Task: estimate the HSEsol result for rutile TiO₂ (P4₂/mnm).
Answer: theoretical direct band gap 3.355 eV
In experiments on it, the smallest direct gap is 3.2 eV (rutile).

Q: What does GW (G0W0 from PBE) give for rutile-type ZrO₂?
A: The theoretical direct band gap is 5.082 eV.
In the lab, ZrO2 (monoclinic, P21/c) shows a smallest direct gap of 5.3 eV (electron energy loss spectroscopy).

Q: What does HSE06@PBE give for rhombohedral CdSnO₃ (R32)?
A: The theoretical direct band gap is 2.128 eV.
When CdSnO3 (Pnma) is measured, the optical gap is 3.0 eV (at an unstated temperature).

Task: estimate the HSE06@PBE result for monoclinic Ba₂LaAg₅S₆ (C2/m) ((001)-plane biaxial strain: +2.4%, cell clamped out of plane).
Answer: theoretical direct band gap 2.589 eV

Q: What does LDA give for CuAu-I Ga₀.₅Al₀.₅As (under uniaxial strain of -1% in the [001] direction)?
A: The theoretical direct band gap is 1.049 eV.

Task: estimate the HSE06@PBE result for HfO2 (Pca21).
Answer: theoretical direct band gap 6.521 eV
Measurements on HfO2 (monoclinic, P21/c) find a smallest direct gap of 5.61 eV (powder, 300 K, diffuse reflectance).

Q: What does PBEsol give for orthorhombic YAl₃N₄ (Pmmm)?
A: The theoretical direct band gap is 1.548 eV.

Task: estimate the HSE06 result for tetragonal LaCuOS (P4/nmm).
Answer: theoretical direct band gap 2.932 eV
When it is measured, the optical gap is 3.14 eV (tetragonal, direct).

Q: What does PBE give for trigonal HfSSe (P3m1) (-1% (0001) biaxial strain)?
A: The theoretical direct band gap is 1.470 eV.

Task: estimate the rev-vdW-DF2 result for alpha-PbO (P4/nmm).
Answer: theoretical direct band gap 2.140 eV
Experimentally, PbO (P4/nmm) has a smallest direct gap of 2.84 eV (300 K, optical absorption).

Task: estimate the PBE0@PBE result for trigonal AlBN₂ (P3m1) (under 8 GPa pressure).
Answer: theoretical direct band gap 7.487 eV

Task: estimate the BLYP result for Al2PAs (P3m1).
Answer: theoretical direct band gap 2.417 eV

Task: estimate the LDA result for Zr3Ge3N8 (R3) (on the lattice of Zr3Si3N8).
Answer: theoretical direct band gap 2.449 eV

Q: What does PBE give for cubic perovskite PbTiO₃ (input space group Pmmm, No. 47)?
A: The theoretical direct band gap is 1.692 eV.

Task: estimate the PBE result for hexagonal CdS (P6₃mc) (fixed CdSe cell).
Answer: theoretical direct band gap 0.788 eV
In the lab, unstrained CdS (hexagonal, P63mc) shows a band gap of 2.53 eV.

Q: What does PW91 give for cubic LaAlO3 (Pm-3m) (+1% biaxial strain in the (111) plane)?
A: The theoretical direct band gap is 3.580 eV.
Experimentally, unstrained LaAlO3 (perovskite, R-3c) has a band gap of 5.6 eV.

Task: estimate the LAK result for SrCaZr2O6 (Imm2) (at 20 GPa).
Answer: theoretical direct band gap 4.691 eV

Q: What does PBEsol give for rhombohedral InGaO₃ (R32) (+1% (0001) biaxial strain)?
A: The theoretical direct band gap is 1.714 eV.
In experiments on unstrained InGaO3 (β-Ga2O3 type, C2/m), the band gap is 3.3 eV (approximate).

Task: estimate the PBE0@PBE result for trigonal ordered Mg₀.₅Zn₀.₅Se (P3m1) (-1.6% (0001) biaxial strain).
Answer: theoretical direct band gap 3.422 eV

Task: estimate the optB88-vdW result for WMoS2Se2 (P-6m2) (+2% uniaxial strain along [1-100]).
Answer: theoretical direct band gap 1.060 eV
Experiment gives WMoS2Se2 (alloy, P63/mmc) an optical gap of 1.74 eV (nanostructure, UV-Vis absorbance).

Q: What does HSE06 give for Sc2InGaN4 (Pmm2)?
A: The theoretical direct band gap is 2.999 eV.

Task: estimate the GLLB-SC result for Se (P3121) (+2.4% biaxial strain in the (0001) plane, other dimensions held).
Answer: theoretical direct band gap 1.137 eV
As measured, unstrained Se (P3221) has a smallest direct gap of 1.95 eV (at an unstated temperature).

Q: What does HSE06@PBE give for orthorhombic KLaHf₂O₆ (Amm2)?
A: The theoretical direct band gap is 5.880 eV.

Task: estimate the PBE0 result for trigonal ordered Cd₀.₅Zn₀.₅S₀.₇₅Se₀.₂₅ (P3m1).
Answer: theoretical direct band gap 3.019 eV

Q: What does HSE06 give for Al2S3 (R-3c)?
A: The theoretical direct band gap is 3.672 eV.
When Al2S3 (P61) is measured, the band gap is 4.1 eV.

Task: estimate the LDA result for a 2D sheet of MoSe₂ (isotropic in-plane strain of -1%).
Answer: theoretical direct band gap 1.738 eV

Q: What does HSE06 give for rock-salt PbSe (Fm3̄m)?
A: The theoretical direct band gap is 0.810 eV.
As measured, it has a smallest direct gap of 0.29 eV (rocksalt, 300 K).

Task: estimate the rev-vdW-DF2 result for monoclinic ordered Sn₀.₂₅Ge₀.₇₅Se (Cm) (sheared by +6.75% between the [001] and [010] axes).
Answer: theoretical direct band gap 0.500 eV

Task: estimate the PBEsol result for hexagonal Y₂NF₂Br (P6̄m2).
Answer: theoretical direct band gap 2.456 eV

Task: estimate the GW (G0W0 from LDA) result for trigonal GeO₂ (P3̄m1).
Answer: theoretical direct band gap 5.300 eV
In experiments on GeO2 (rutile, P42/mnm), the band gap is 4.68 eV (10 K, optical absorption).

Task: estimate the PBE+D3 result for hexagonal ordered Ge₁.₅Si₁.₅N₄ (P6̄) (+0.8% (112̄0) biaxial strain).
Answer: theoretical direct band gap 2.904 eV

Q: What does LDA give for MgLa2TiO6 (R-3)?
A: The theoretical direct band gap is 3.211 eV.